Calculated properties

Crystal & Space group & System & measured & Method & Remark & Result \\
\hline
NaLiCdO$_2$ & P3m1 & under biaxial strain of +3% in the (11$\bar{2}$0) plane, other dimensions fixed & - & r²SCANh & - & calculated band gap E$_g$ 2.09 eV \\
Hf$_4$CoZn & P4/mmm & - & - & GAM & - & D(E) averaged from about 0.4 eV below to about 0.4 eV above E$_F$ 0.804 states/eV per atom \\
Zr2TiNbN4 & I4/mmm & - & - & LDA & doubtful: it includes the strain energy of another functional's geometry & formation energy from the elements -1.93 eV/atom \\
MgLi$_2$TiSe$_4$ & I$\bar{4}$ & - & - & HSE06 & - & electron band mass 1.72 m0 \\
ordered PtGeTe$_{0.5}$S$_{0.5}$ & P2$_1$ & - & - & r2SCAN & - & formation energy from the elements -0.51 eV/atom \\
LaTeF & P-6m2 & - & - & MN12-L & - & calculated band gap E$_g$ 1.02 eV \\
BaAg3Ga & I4mm & - & - & r²SCAN+SOC & - & formation energy from the elements -0.24 eV/atom \\
ordered Mg$_{0.5}$Zn$_{0.5}$O & P4/mmm & under uniaxial strain of +1.5% in the [110] direction & Mg0.5Zn0.5O (alloy, P63mc): band gap 4.5 eV (film) & LDA & - & calculated lowest direct bandgap 3.142 eV \\
cerium dicarbide (CeC$_2$) & I4/mmm & - & - & SevenNet-0 (machine-learned potential) & - & lowest Γ-point phonon frequency excluding acoustic modes (imaginary reported as negative) 241.5 cm⁻¹ \\
V$_2$NbC$_2$ & C2/c & - & - & r²SCAN+SOC & - & D(E) averaged from about 0.2 eV below to about 0.2 eV above E$_F$ 0.517 states/eV per atom \\
ZrAgGa & Amm2 & - & - & r²SCAN+SOC & - & formation energy from the elements -0.37 eV/atom \\
BaRh$_3$Sn$_2$ & P6/mmm & - & - & PBEsol & without LO-TO splitting & highest-frequency Γ mode without LO–TO splitting 244 cm⁻¹ \\
Ag2ZnGa2 & P-3m1 & - & - & r2SCAN & - & V/N 17.9 Å3/atom \\
ScGa$_2$N$_3$ & Cmc2$_1$ & - & - & DD-r²SCANH & - & calculated band gap E$_g$ 4.08 eV \\
Pb4SeTe3 & P4/mmm & -1.5% biaxial strain in the (110) plane & - & r²SCAN+rVV10 & - & V/N 32.0 Å3/atom \\
In$_2$Al$_5$As$_6$Bi & R3m & - & - & PET-OMAD-S (machine-learned potential) & without LO-TO splitting & highest-frequency Γ mode without LO–TO splitting 364 cm⁻¹ \\
Nb4N5 & I4/m & -0.75% uniaxial strain along [100] & - & MACE-MPA-0 (machine-learned potential) & - & lowest Γ-point phonon frequency excluding acoustic modes (imaginary reported as negative) 84.54 cm⁻¹ \\
SrMgBr$_2$ & R$\bar{3}$m & - & - & HSE06 & - & electron band mass 0.33 m0 \\
ordered Sr$_{0.5}$Ca$_{0.5}$SbO$_2$Cl & Amm2 & - & - & optB86b-vdW & - & calculated band gap E$_g$ 3.26 eV \\
Zr$_2$VCN & C2 & - & - & MACE-MPA-0 (machine-learned potential) & - & Voigt–Reuss–Hill shear modulus 76.05 GPa; E$_{VRH}$ 201.0 GPa; isotropic Poisson ratio (VRH) 0.322; longitudinal sound speed in the polycrystalline material 6.670 km s⁻¹; transverse wave speed c$_T$ in a polycrystalline solid 3.420 km s⁻¹; Debye temperature from elastic constants 481.9 K \\
ZrSc$_2$Pt$_3$Pd$_3$In$_3$ & Imm2 & (100)-plane biaxial strain: -2% & - & r2SCAN & without LO-TO splitting & highest-frequency Γ mode without LO–TO splitting 238 cm⁻¹ \\
ZrTiSnS$_6$ & P3m1 & +2% strain along the [11$\bar{2}$0] axis, no transverse cell relaxation & - & r²SCAN+D3(BJ) & - & lowest Γ-point phonon frequency excluding acoustic modes (imaginary reported as negative) 21.75 cm⁻¹ \\
AgCuIn$_2$Te$_4$ & I$\bar{4}$2m & - & - & HSE06 & - & calculated band gap E$_g$ 0.68 eV \\
ordered Ba$_2$Si$_{0.5}$Ge$_{0.5}$S$_2$Se$_2$ & Pm & under uniaxial strain of +1.5% in the [010] direction & - & HSE06 & - & calculated lowest direct bandgap 3.176 eV \\
Ag2CdGeS4 & I-42m & - & - & PET-MAD-S 1.6+D3(BJ) (machine-learned potential) & - & formation energy from the elements -0.49 eV/atom \\
ordered Cd$_{0.125}$Zn$_{0.875}$S & P3m1 & - & - & r2SCAN & - & formation energy from the elements -0.96 eV/atom \\
ordered Ge$_{0.5}$Si$_{0.5}$NbSb & P$\bar{4}$m2 & - & - & PBEsol+DMFT & - & largest long-lived d-shell local moment in the paramagnetic state 0.043 μ_B; maximum equal-time d-shell moment 1.717 μ_B; m*/m$_{band}$ 1.070 \\
AuRhO$_2$ & P6$_3$/mmc & - & - & HSE12s & - & calculated lowest direct bandgap 2.797 eV; harmonic average of the effective mass of holes over crystal directions 1.084 m0; Voigt–Reuss–Hill shear modulus 65.15 GPa; E$_{VRH}$ 176.5 GPa; elastic tensor component C$_{11}$ 291.1 GPa; elastic tensor component C$_{12}$ 117.2 GPa \\
Ti$_3$C$_2$N & P$\bar{3}$m1 & under uniaxial strain of +0.8% in the [1$\bar{1}$00] direction & - & PBEsol & - & lowest Γ-point phonon frequency excluding acoustic modes (imaginary reported as negative) 189.9 cm⁻¹ \\
tetragonal bismuth oxyiodide & P4/nmm & - & - & BEEF-vdW & - & formation energy from the elements -1.11 eV/atom \\
BaSiN2 & I-42d & - & - & PET-MAD-S 1.6 (machine-learned potential) & - & formation energy from the elements -1.30 eV/atom \\
Ba$_3$ZnO & Pm$\bar{3}$m & - & - & PBEsol & - & V/N 31.0 Å3/atom \\